Calculated properties

At the the study of a defect (r²SCAN+rVV10, against HSE06's band edges) level, an O-site vacancy (V_O) in Ba4Pt2HfTiO12 (R-3m) shows an E_form (mid-gap Fermi level, growth conditions favoring the defect) of 2.00 eV.

At the r2SCAN level, KSbO3-type La3Ir3O11 shows an average volume per atom of 12.6 A^3/atom. As measured, La3Ir3O11 (Pn-3) has a volume of 12.60 Å³/atom (diffraction).

According to r2SCAN, the (100) surface plane of Sc8V7O28(NO4) (I-42m) has a γ_surf of 0.83 J/m².

According to r2SCAN, the (11-22) surface plane of EuGe2-type SrGe2 has an E_vac − EF of 3.12 eV.

According to r²SCAN+rVV10, FrScO2 (P4/nmm) has an enthalpy of formation of -2.91 eV atom⁻¹.

According to r2SCAN, Zr8AgAl2Pb4N4 (Pm) has an enthalpy of formation of -0.93 eV atom⁻¹.

According to r²SCAN+rVV10, In2Al4As6H (C2) has a density of 4.48 g/cm³, an E_coh of 3.48 eV atom⁻¹ and a total density of states (TDOS) at EF of 0.418 per eV per atom.

According to r2SCAN, ScFe3Si2 (P6/mmm) (elements: metals) has a minimum anti-site pair energy of 2.22 eV.